First-principles data

| Formula | Symmetry | Case | measured | Functional | Remark | Atomic volume [Å³ per atom] |
|---|---|---|---|---|---|---|
| Ni2SeTe | P-6m2 | - | - | PBEsol | doubtful | 16 |
| alpha-Ca | - | at 4 GPa | Ca (Fm-3m) at ambient pressure: volume = 43.34 Å³/atom (diffraction) | MEAM (force field) | - | 37 |
| Ba2TaZrO6 | P4/mmm | at 7.5 GPa | - | r²SCAN | - | 14 |
| HfTi2TaSi4 | Pmmm | at 8 GPa | - | PBEsol | - | 14 |
| WSO₆ | P4/mmm | at 3 GPa | - | PBEsol | - | 12 |
| cubic perovskite CaCsBr₃ | Pm3̄m | - | - | r²SCAN | - | 37 |
| InSn | P3m1 | - | - | LDA | - | 25 |
| ordered Mg₀.₂₅Zn₀.₇₅S | P3m1 | +2% (0001) biaxial strain | - | PBEsol | - | 21 |
| SnBaCO | P3m1 | - | - | SevenNet-0 (machine-learned potential) | - | 20 |
| Cd2SeTe | P-3m1 | - | - | r²SCAN | - | 26 |
| WAs₂ | C2/m | - | - | AM05 | - | 17 |
| ordered W₀.₂Mo₀.₈C | Amm2 | - | - | MACE-MPA-0 (machine-learned potential) | - | 10 |
| HfGe₃O₈ | I4/mmm | - | - | PBE | - | 10 |
| Ag₂Se | P2₁/c | - | Ag2Se (P212121): volume = 19.80 Å³/atom (diffraction) | r²SCAN | - | 21 |
| Nb₂Ti₂CN₃ | Pmmm | - | - | PBEsol | - | 10 |
| ordered Sn₀.₅Si₀.₅Se₂ | P2 | - | - | PBE+D3(BJ) | - | 28 |
| PtNa₂O₂ | Immm | - | volume = 13.71 Å³/atom (diffraction) | PBEsol | - | 14 |
| ordered Zr₀.₇₅Hf₀.₂₅O₂ | Pmm2 | -1.5% [100] uniaxial strain | - | PBEsol | - | 11 |
| Ni₃CoSi₈ | C2/m | - | - | MS2 | - | 13 |
| InGaNAs | Pmm2 | -3% biaxial strain in the (100) plane | - | PET-OMat-S (machine-learned potential) | - | 19 |
| MnMgO₂ | Cm | - | - | PBE | - | 13 |
| ordered WS₁.₅Te₀.₅ | Imm2 | - | - | PBE+D3(BJ) | - | 19 |
| InSi₂TaO₈ | I4̄m2 | - | - | PBEsol | - | 11 |
| AlBNSb | P3m1 | - | - | LDA | - | 14 |
| GaB₅N₄P₂ | Cm | at 0.5 GPa | - | LDA | - | 12 |
| NbWMo2 | P2/m | +2% biaxial strain in the (001) plane | - | LDA | - | 16 |
| InCu₂La | Fm3̄m | -1.5% [111] uniaxial strain | unstrained InCu2La (Fm-3m): volume = 20.04 Å³/atom (diffraction) | PET-OMat-S (machine-learned potential) | - | 20 |
| TiSi | Cmmm | -1.6% biaxial strain in the (010) plane | - | PBE | - | 14 |
| CsCl-type ZrCu | - | - | - | PBE | - | 17 |
| wadsleyite (Mg2SiO4) | Imma | -0.5% uniaxial strain along [001] | unstrained Mg2SiO4 (Imma): volume = 9.61 Å³/atom (diffraction) | PBEsol | - | 10 |
| ordered IrGe₀.₂₅Si₀.₇₅ | R3 | - | - | PBEsol | - | 14 |
| CsAsBr₄ | Cmmm | - | - | LDA | - | 38 |